| crystal | symmetry | case | observed | theory | volume per atom [Å³/atom] |
|---|---|---|---|---|---|
| orthorhombic FeTa<sub>3</sub> | Cmcm, #63 | - | - | PET-OMat-S (machine-learned potential) | 16.3 |
| tetragonal SnBaN<sub>2</sub> | I-42d, #122 | - | - | HSE06 | 18.4 |
| rutile ruthenium oxide | - | - | volume 10.46 Å³/atom (diffraction) | MACE-MPA-0 (machine-learned potential) | 11.0 |
| monoclinic SnTiSe<sub>4</sub> | C2/m, #12 | - | - | rev-vdW-DF2 | 24.1 |
| tetragonal GeSe<sub>2</sub> (germanium diselenide) | P4<sub>2</sub>/nmc, #137 | - | - | rev-vdW-DF2 | 25.6 |
| rhombohedral Zr<sub>3</sub>Hf<sub>3</sub>N<sub>2</sub> | R32, #155 | superlattice with 1/1 periodicity | - | SevenNet-l3i5 (machine-learned potential) | 18.0 |
| B1 zinc(II) sulfide | - | - | ZnS (4-layer polytype, P63mc): volume 19.81 Å³/atom (diffraction) | HSE06 | 16.4 |
| hexagonal TiZrTe<sub>2</sub> | P-6m2, #187 | superlattice with 4/4 periodicity | - | PBEsol | 21.9 |
| orthorhombic PtNiYB<sub>2</sub>C | Cmmm, #65 | superlattice with 2/2 periodicity | - | PBEsol | 11.6 |
| rhombohedral Cu<sub>3</sub>KCs<sub>2</sub>AsP | R3m, #160 | - | - | MACE-MPA-0 (machine-learned potential) | 30.6 |
| triclinic TiZrHf<sub>2</sub>C<sub>2</sub>Si<sub>2</sub> | P1, #1 | superlattice with 2/2 periodicity | - | r2SCAN | 14.8 |
| Zn2Hg4TeSSe4 | Cm | 1 + 1 superlattice | - | r2SCAN | 27.5 |